Calculated properties

According to DFT (r2SCAN), ordered Zn₀.₅Cd₀.₅P₂ in #7 (strained +4.5% in shear between [010] and [001]) has a min. optical phonon freq. at Γ (imag. as negative) of 67.35 cm⁻¹, a ⟨ε_∞⟩ of 8.998 and an orientationally averaged refractive index in the long-wavelength limit of 3.000.
According to PBEsol+DMFT, fluorite-type CoSi2 in Fm-3m has a long-time d-shell moment in the paramagnet (maximum over sites) of 0.074 μ_B, a largest instantaneous d-shell moment m_inst of 1.273 μ_B and a quasiparticle mass enhancement of 1.108.
At the DFT (LDA) level, As₂Ga₂AlSb₅ in #160 shows a V/N of 29.9 Å³/atom.
At the DFT (LDA) level, LiCu3 in Pm-3m (remark: doubtful) shows a mean Fermi velocity ⟨v_F⟩ of 7.538 10⁵ m/s.
At the DFT-PBEsol level, cobalt (Co) in #166 (remark: without LO-TO splitting) shows an ω_max(Γ) of 287 cm⁻¹.
At the r2SCAN+SOC level, ordered In₀.₅Al₀.₅BP₂ in #25 shows a calculated VBM–CBM gap of 0.68 eV.
At the DFT (r2SCAN) level, Ga4PN2Sb in R3m shows an E_form of -0.15 eV atom⁻¹.
According to revTPSS, Cu₃AsS₄ in #215 (under biaxial strain of +1.6% in the (001) plane) has a density of states within about 0.2 eV of the Fermi energy of 0.312 states/eV per atom.
At the hybrid DFT (HSE06) level, the Ta-Pt compound TaPt in #63 (under biaxial strain of +3% in the (010) plane) (remark: without LO-TO splitting) shows an ω_max(Γ) of 166 cm⁻¹.
According to DFT (r2SCAN), Sr₂LuPO₆ in #225 (starting from the Fm-3m structure) has a V/N of 11.7 Å³/atom.
According to PBEsol on HSE06 bands + SOC, SrMg2Sb2 in P-3m1 has an isotropically averaged electron mobility μ_e at room temperature of 118.0 cm²/(V s), a 300 K electron mobility parallel to the basal plane of 154.3 cm²/(V s), an electron mobility along the c axis at room temperature of 45.25 cm²/(V s), a p-type carrier mobility at room temperature (orientational average) of 138.1 cm²/(V s), a hole mobility in the ab plane at room temperature of 143.5 cm²/(V s) and a hole mobility along the c axis at room temperature of 127.3 cm²/(V s).
At the MACE-MPA-0 (machine-learned potential) level, TiWP2 in P-3m1 shows a min. optical phonon freq. at Γ (imag. as negative) of 170.5 cm⁻¹.
At the DFT-PBEsol level, the Ta-W compound Ta₅W in #10 shows a density of states within about 0.4 eV of the Fermi energy of 1.120 states/eV per atom and a highest phonon frequency at q = 0 for the cell used in the calculation of 179.8 cm⁻¹.
At the DFT-PBEsol level, B₃AlP₃Sb in #8 shows a V/N of 15.1 Å³/atom.
According to SOGGA, BaLaTe₂ (barium lanthanum telluride) in #166 (biaxially strained by +2% in the (0001) plane, cell otherwise fixed) has a calculated VBM–CBM gap of 0.00 eV.
According to DFT-PBEsol, ordered Ba₁.₅Sr₀.₅ZnBiSb in #6 has an elastic-constant Debye temperature T_D of 151.4 K.
According to DFT (r2SCAN), Li₂MgSnSe₂Te₂ in #5 has an average of the 4 shortest interatomic distances from the Mg site of 2.709 angstrom.
According to DFT (r2SCAN), Cu3Ni in I4/mmm has a density ρ of 9.303 g/cm^3, a mean distance to the closest neighbouring atom of 2.496 angstrom, a lattice constant a of 3.574 angstrom, a cell parameter along the c axis of 6.967 angstrom and an average of the 12 shortest interatomic distances from the Ni site of 2.506 angstrom.
At the TPSS level, the Ta-Au compound TaAu in #123 (cell parameters taken from TaPt) shows a density of states within about 0.2 eV of the Fermi energy of 0.701 states/eV per atom and a mean Fermi velocity ⟨v_F⟩ of 6.219 10⁵ m/s.
According to DFT-PBEsol, Y₂GeMoO₈ in #82 has a V/N of 11.8 Å³/atom.
At the HSE12s level, Ba₃SrTa₂O₉ (barium strontium tantalum oxide) in #164 (under biaxial strain of -2% in the (0001) plane) shows a calculated VBM–CBM gap of 5.20 eV.
At the DFT (r2SCAN) level, iron vanadate (FeVO₄) in #22 (cell parameters taken from FeNbO₄) shows a net spin moment of 0.00 μ_B/atom.
At the PET-MAD-S 1.6 (machine-learned potential) level, the Ag-Au-Sn compound Ag₄AuSn in #5 (-2.4% axial strain in the [001] direction) shows a V/N of 18.2 Å³/atom.
At the DFT-PBEsol level, KNaPH in #156 shows a static dielectric constant κ of 12.7.
At the PET-OMat-S (machine-learned potential) level, ordered Sr₀.₂₅Ca₀.₇₅S in #123 (-1.5% axial strain in the [110] direction) shows a strain-induced change in total energy of 2.019 meV atom⁻¹ and a uniaxial normal stress (compression negative) of -1.809 GPa.
According to PET-MAD-S 1.6 (machine-learned potential), CuAsSe in #164 (remark: without LO-TO splitting) has an ω_max(Γ) of 248 cm⁻¹.
As measured, MgTiO3 (R-3) has a band gap of 3.7 eV (geikielite). At the hybrid DFT (HSE06) level, geikielite (MgTiO3) in R-3 shows a calculated VBM–CBM gap of 5.34 eV.
Experiment gives BN (P63/mmc) a volume of 9.04 Å³/atom (diffraction). At the GFN1-xTB (tight binding) level, h-boron nitride in #194 (initial symmetry P63/mmc) shows a V/N of 9.3 Å³/atom.
At the DFT-PBEsol level, the Y-Ru-Ir compound YRuIr in #74 (remark: without LO-TO splitting) shows an ω_max(Γ) of 246 cm⁻¹.
At the DFT (r2SCAN) level, Ag2CuAsTe4 in I-4 shows a lattice constant a of 6.321 angstrom, a cell parameter along the c axis of 11.90 angstrom, a density ρ of 6.040 g/cm^3, a mean distance to the closest neighbouring atom of 2.615 angstrom, a distance from arsenic to the closest atom in its first coordination shell of 2.658 angstrom and a maximum distance from As to its first-shell neighbors of 2.658 angstrom.
According to WC, FeSnSi (iron tin silicide) in #139 has a density of states within about 0.4 eV of the Fermi energy of 0.603 states/eV per atom, a spin polarization P close to the Fermi level of 24.07 % and a largest on-site spin moment of 0.358 μ_B.
According to EAM (force field), WFe5 in P-62m has a V/N of 12.0 Å³/atom.